DFT results

trigonal Nb5TaN6 (P3m1) / r2SCAN / calculated band gap 0.0 eV
tetragonal lanthanum orthoniobate (P-4m2) / AM05 / calculated band gap 1.4 eV; vs experiment: LaNbO4 (C2/c): optical gap = 4.35 eV (from a fit that allows for excitons, at an unstated temperature, by diffuse reflectance, on a powder)
monoclinic ordered Ge0.5Si0.5O2 (C2) / r2SCAN / calculated band gap 4.7 eV
orthorhombic InCu2Sb (Pmma), at the lattice parameters of Ni2InSb / LDA / calculated band gap 0.0 eV